Compound  Space group  System  Functional  Atomic volume [Å^3/atom]  experiment
tetragonal SiS₂  -  -  PET-MAD-S 1.6 (machine-learned potential)  22.4  volume 21.34 Å³/atom (diffraction)
CaSc2Pt3  P4/mmm  +3% uniaxial strain along [001]  r²SCAN  19.1  -
Ag  Fm-3m  +0.75% biaxial strain in the (110) plane  PBEsol  16.8  unstrained Ag (Fm-3m): volume 16.87 Å³/atom (diffraction)
tetragonal scheelite BiVO₄  I4₁/a, No. 88  (001) biaxial strain, ε = +0.8%  r²SCAN  12.8  unstrained BiVO4 (Pbcn): volume 13.44 Å³/atom (diffraction)
LaAuSTe  R-3m  -  r²SCAN+D3(BJ)  28.1  -
C₁₂H₈O₂S  C2/c, No. 15  at a pressure of 0.5 GPa  rVV10  9.9  C12H8O2S (C2/c) at ambient pressure: volume 10.61 Å³/atom (173 K, diffraction)
L12 Pt₃Ag  Pm3̄m, No. 221  uniaxially strained by +1% along [110]  vdW-DF3-opt2  15.7  unstrained Pt3Ag (Pm-3m): volume 14.83 Å³/atom (diffraction)
Y₂Ag₂MgGa₂  P1, No. 1  P1-ordered  PBEsol  20.4  -